Sc$_2$TeS (R3m), (10-10) plane strained biaxially by +1% | GGA-PBEsol (remark: doubtful: the k-mesh, or the interpolation on it, may be too coarse) | density of states within about 0.2 eV of the Fermi level 0.218 states/eV per atom | mean Fermi velocity 2.913 10⁵ m/s
trirutile-type MgTa$_2$O$_6$ | PET-OMat-S (machine-learned potential) | volume 12 Å³ per atom [lab value: volume = 11.38 Å³/atom (diffraction)]
Y3PdAg2 (P4/mmm) | MACE-MPA-0 (machine-learned potential) | lowest optical phonon at the zone centre (negative if imaginary) 55.55 cm⁻¹
Zr$_4$Ni$_5$Au$_3$Sn$_4$ (P-43m) | r²SCAN | volume 17 Å³ per atom
CdMg$_4$SeTe$_4$ (Imm2) | HSE | mean electron mass 0.19 electron masses
Ti4MoRh3 (P4/mmm) | GGA-PBEsol | energy of formation -0.6 eV per atom
La2ScAlSe6 (Fm-3m) | PET-OMat-S (machine-learned potential) | energy of formation -1.3 eV per atom
Rh3Ni4 (C2/m) | LAK | density of states within about 0.2 eV of the Fermi level 1.630 states/eV per atom